Simulation summary

2H-WSe$_{2}$ (P6$_{3}$/mmc), -3% uniaxial deformation along [0001]; HSE06+D3(BJ); calculated band gap 1.32 eV [expt.: WSe2 (P63/mmc): band gap = 1.2 eV (n-type)]
MgCN$_{2}$ (R$\bar{3}$m), +2% uniaxial deformation along [0001]; HSE06; calculated band gap 4.85 eV
TiTe$_{2}$ (P6$_{3}$mc), +4.5% (0001) biaxial strain, out-of-plane dimension fixed; HSE06+D3(BJ); calculated band gap 0.00 eV [expt.: unstrained TiTe2 (P-3m1): band gap = 0 eV (metallic, no gap)]
Sr$_{2}$Al$_{3}$Ge (R$\bar{3}$m); OFR2; calculated band gap 0.00 eV
Ti$_{3}$GeO$_{8}$ (C222); PBE0; calculated band gap 4.69 eV
rhombohedral perovskite KNbO$_{3}$; HSE06; calculated band gap 3.87 eV
KAlSeTe (I2$_{1}$2$_{1}$2$_{1}$), same cell size and shape as AgAlSeTe; HSE06; calculated band gap 3.03 eV
NbZn$_{2}$Al (P4/mmm); r2SCAN; calculated band gap 0.00 eV
Rb3BAs2 (C2/c), at 1.5 GPa; PBEsol0; calculated band gap 2.93 eV
TaWTi$_{2}$C$_{4}$ (P3m1), same cell size and shape as TaWMo$_{2}$C$_{4}$; HSE06; calculated band gap 0.00 eV
Na$_{2}$InGaH$_{4}$ (Amm2), +1.6% uniaxial deformation along [001]; GW (G0W0@r²SCAN); calculated band gap 1.96 eV
CaMg2Te3 (C2/m); HSE06; calculated band gap 1.78 eV
BaZnOSe (P6$_{3}$mc); PBEsol; calculated band gap 1.97 eV
Pb$_{2}$SnS$_{3}$ (P2$_{1}$/m); LDA; calculated band gap 0.00 eV
Ga$_{3}$P$_{2}$As (Imm2); r2SCAN; calculated band gap 1.73 eV
MoNb2S6 (R-3); optB88-vdW; calculated band gap 0.00 eV